Calculated properties

1. Cs₂NaAsBr₆ in Fm3̄m: DFT-HSE06 calculated minimum direct band gap 3.44 eV, calculated electronic band gap E_g with SOC included 3.15 eV
2. MgRh3 in Pm-3m, (111) surface: DFT-r2SCAN electron work function 4.55 eV
3. Fe2VSe3 in P21/m: DFT-r2SCAN formation energy of the most stable exchange antisite pair 1.06 eV
4. Ba₂GaSnN in P2₁/m: DFT-r2SCAN crystal density 5.36 g/cm^3, energy relative to competing phases -17 meV per atom, cohesive energy per atom 3.76 eV atom⁻¹
5. Ca4GeN4 in P21/c, interstitial Ni: r2SCAN, against HSE06's band edges donor transition level below the conduction band minimum 0.89 eV, min(E_T − E_V, E_C − E_T) for the deepest defect level 0.89 eV
6. Al₃₁VO₄₈ in R3: DFT-HSE06 calculated band-gap energy 3.54 eV
7. (101̄0)-oriented NiAs-type cobalt arsenide surface: r2SCAN+rVV10 surface energy 1.52 J/m^2
8. (101̄4)-oriented SrZrP₂ surface in R3̄m: DFT-r2SCAN surface energy 0.62 J/m^2
9. ZnBeSe2 in I-42d: B3LYP ΔH_f -0.95 eV atom⁻¹
10. CaAg₈Al₇Te₁₆ in I4̄: HSEsol ΔH_f -0.47 eV atom⁻¹
11. eta-carbide-type Ti₄Cu₂O: DFT-r2SCAN V/N 13.2 Å³ per atom; vs lab value: volume 13.35 Å³/atom (diffraction)
12. KInSe2 in I-42d: r2SCAN+rVV10 crystal density 4.11 g/cm^3, energy relative to competing phases 52 meV per atom, cohesive energy per atom 3.30 eV atom⁻¹
13. Hg₆Cd in P4/mmm: r2SCAN+rVV10 V/N 24.9 Å³ per atom
14. BaNiSn3 in I4mm: DFT-r2SCAN crystal density 7.16 g/cm^3, energy relative to competing phases 10 meV per atom, cohesive energy per atom 3.75 eV atom⁻¹, total DOS at the Fermi energy 0.38 per eV per atom
15. kesterite-type CZTSe: r2SCAN+rVV10 crystal density 5.72 g/cm^3, energy relative to competing phases 8 meV per atom, cohesive energy per atom 3.49 eV atom⁻¹; vs lab value: density 5.68 g/cm³ (tetragonal, experimental)
16. Mo₃Rh₄ in Cmcm: DFT-r2SCAN crystal density 11.57 g/cm^3, energy relative to competing phases 2 meV per atom, cohesive energy per atom 5.74 eV atom⁻¹, total DOS at the Fermi energy 0.71 per eV per atom
17. AgAsS in Pnma: DFT-HSE06 calculated band-gap energy 0.62 eV
18. Mn4Fe3In2 in P-1, (001) surface: DFT-r2SCAN electron work function 3.99 eV
19. K₃Ta₃O₆(BO₃)₂ in P6̄2m: DFT-r2SCAN ΔH_f -2.87 eV atom⁻¹
20. Lu₄(Te₄O₁₀)(SO₄)₄ in P1̄: DFT-r2SCAN V/N 14.6 Å³ per atom; vs lab value: volume 14.28 Å³/atom (100 K, diffraction)
21. Hf₃SnO₈ in P2: DFT-r2SCAN bulk modulus B 191 GPa
22. Ti₂VC₃ in P3̄m1: DFT-r2SCAN V/N 9.7 Å³ per atom
23. Sr₂Ca₄N₃Cl₃ in P3̄m1: DFT-r2SCAN bulk modulus B 60 GPa
24. (0001)-oriented CaPdTeO₆ surface in P3̄1c: DFT-r2SCAN surface energy 0.97 J/m^2